Ag<sub>2</sub>TeI<sub>4</sub> (I4/m, No. 87); WC; calculated band gap E<sub>g</sub> 1.44 eV
ZnTi (P4/nmm, No. 129); r2SCAN; calculated band gap E<sub>g</sub> 0.00 eV
Mg<sub>4</sub>STe<sub>3</sub> (R3m, No. 160); HSE06; calculated band gap E<sub>g</sub> 2.66 eV
InNH<sub>2</sub> (P3m1, No. 156); DD-RSH-CAM; calculated band gap E<sub>g</sub> 3.94 eV
Al<sub>2</sub>B<sub>2</sub>PAs<sub>3</sub> (Cm, No. 8); HSE06; calculated band gap E<sub>g</sub> 1.21 eV
SnCdNa<sub>2</sub>O<sub>4</sub> (I-4, No. 82); PBEsol; calculated band gap E<sub>g</sub> 1.60 eV
InCaSeS (R3m, No. 160), on the lattice of CaYSeS; HSE06; calculated band gap E<sub>g</sub> 0.00 eV
moganite (silica), +3% biaxial strain in the (100) plane, other dimensions held; r2SCAN+rVV10; calculated band gap E<sub>g</sub> 6.41 eV; vs experiment: unstrained SiO2 (phase not stated): band gap 9.0 eV (indirect)
NiHfSi<sub>4</sub> (R-3m, No. 166); HSE12s; calculated band gap E<sub>g</sub> 0.00 eV
Ga<sub>2</sub>In<sub>3</sub>N<sub>4</sub>As (R3m, No. 160), +2.25% uniaxial strain along [0001]; HSE06; calculated band gap E<sub>g</sub> 0.00 eV
CrAuO<sub>2</sub> (R-3m, No. 166); HSE06 (remark: not the ground state); calculated band gap E<sub>g</sub> 2.17 eV
BaZn2GeSi (I4mm); LDA; calculated band gap E<sub>g</sub> 0.00 eV
beryllium oxide (P4<sub>2</sub>/mnm, No. 136), +1.2% biaxial strain in the (001) plane; PBEsol+D3(BJ); calculated band gap E<sub>g</sub> 6.92 eV; vs experiment: unstrained BeO (P63mc): band gap 10.5 eV (300 K, average over anisotropy)
Li2TiN2 (P-3m1), +1.2% uniaxial strain along [1-100]; HSE06; calculated band gap E<sub>g</sub> 1.88 eV
Na2ScInCl6 (R3), on the lattice of Na2ScInBr6; r2SCAN+SOC; calculated band gap E<sub>g</sub> 3.50 eV
Al4BAs5 (R3m); HISS; calculated band gap E<sub>g</sub> 1.40 eV
RhIr<sub>5</sub> (P4/mmm, No. 123); PBEsol; calculated band gap E<sub>g</sub> 0.00 eV
indium(I) sulfide (C2/m, No. 12); HSE06; calculated band gap E<sub>g</sub> 0.00 eV
strontium pyrovanadate (C2/m, No. 12); r2SCAN-L; calculated band gap E<sub>g</sub> 3.40 eV; vs experiment: Sr2V2O7 (P-1): band gap 2.97 eV (powder, UV-visible absorption edge)
SrBaK<sub>2</sub>I<sub>6</sub> (R3, No. 146), -1.5% biaxial strain in the (0001) plane; WC; calculated band gap E<sub>g</sub> 4.10 eV
GaSeBr (P2<sub>1</sub>/m, No. 11); DD-RSH-CAM; calculated band gap E<sub>g</sub> 3.67 eV
germanium dioxide (Pna2<sub>1</sub>, No. 33); HSE06; calculated band gap E<sub>g</sub> 5.61 eV; vs experiment: GeO2 (amorphous): optical gap 5.63 eV
CeZrPd2Sb2 (C2/m), +3% uniaxial strain along [11-20], other dimensions held; HSE06; calculated band gap E<sub>g</sub> 0.00 eV
LiN3 (R-3m); HSE06; calculated band gap E<sub>g</sub> 5.13 eV